{"formula": "orthorhombic ZnGeCS", "sg": "Pmm2", "xc": "PBEsol", "volume [Å³ per atom]": 15.5}
{"formula": "trigonal Ga₂AlSb₃", "sg": "P3m1", "case": "+1% isotropic strain within the (10-10) plane", "xc": "HSEsol", "calculated band gap [eV]": 0.81}
{"formula": "HfVO4", "sg": "Pmc21", "case": "+1% uniaxial strain along [001]", "xc": "PBEsol", "density of states within about 0.4 eV of the Fermi level [states/eV per atom]": 0.238, "spin polarisation near the Fermi level [%]": 69.28, "largest spin moment on one atom [μB]": 0.699}
{"formula": "ordered Hf₀.₅Zr₀.₅Se₂", "case": "two-dimensional crystal, biaxially strained in plane by +3%", "xc": "rSCAN", "ionization potential [eV]": 6.13}
{"formula": "hexagonal LiZn₃B", "sg": "P6/mmm", "xc": "MACE-MPA-0 (machine-learned potential)", "remark": "without LO-TO splitting", "top optical phonon [cm⁻¹]": 442}
{"formula": "monoclinic Sn₂Ge₂SeTe₃", "sg": "Pm", "case": "uniaxial strain ε = -2.25% along [100]", "xc": "rev-vdW-DF2", "lattice constant a [Å]": 4.467, "lattice constant b [Å]": 4.299, "lattice constant c [Å]": 11.97, "density [g/cm³]": 6.098, "mean distance to the nearest neighbour [Å]": 2.760, "shortest distance from Se to its first shell of neighbours [Å]": 2.535}
{"formula": "tetragonal HfMoO₅", "sg": "I4mm", "xc": "CHGNet 0.3.0 (machine-learned potential)", "volume [Å³ per atom]": 19.4}
{"formula": "rhombohedral aluminum carbide", "case": "+0.8% isotropic strain within the (0001) plane", "xc": "PBE", "hole mass (harmonic mean over directions) [m_e]": 0.711, "energy relative to the unstrained cell [meV/atom]": 1.892, "mean in-plane stress, positive in tension [GPa]": 3.235}
{"formula": "trigonal ordered Sn₀.₅Si₀.₅C", "sg": "P3m1", "xc": "PBE", "lattice constant a [Å]": 3.348, "lattice constant c [Å]": 11.02, "density [g/cm³]": 5.302, "mean distance to the nearest neighbour [Å]": 1.985}
{"formula": "NbBSi2", "sg": "R3m", "case": "-1.5% biaxial strain in the (0001) plane", "xc": "PET-OMAD-S (machine-learned potential)", "volume [Å³ per atom]": 13.3}
{"formula": "indium phosphide", "case": "uniaxial strain ε = +1% along [111]", "xc": "PBEsol", "mean electron mass [electron masses]": 0.04, "observed": "unstrained InP (F-43m): electron mass 0.078 m_e (298 K)"}
{"formula": "monoclinic ordered In₀.₅Al₁.₅O₃", "sg": "Cm", "case": "-1% isotropic strain within the (001) plane", "xc": "PBE", "longest distance from O to its first shell of neighbours [Å]": 2.195, "strain normal to the (001) plane [%]": 0.570}
{"formula": "Mn2Pd3Ag3", "sg": "I4mm", "case": "+0.75% uniaxial strain along [001]", "xc": "PBE", "mean transverse strain [%]": -0.287}
{"formula": "B1 zirconium nitride", "xc": "PBE", "bulk modulus [GPa]": 250, "observed": "bulk modulus 248 GPa"}
{"formula": "trigonal GaAl₂N₃", "sg": "P3m1", "xc": "PBEsol", "volume [Å³ per atom]": 10.8}
{"formula": "tetragonal Co₄NiSn₁₀", "sg": "I4/mmm", "xc": "PBEsol", "density of states within about 0.4 eV of the Fermi level [states/eV per atom]": 0.465}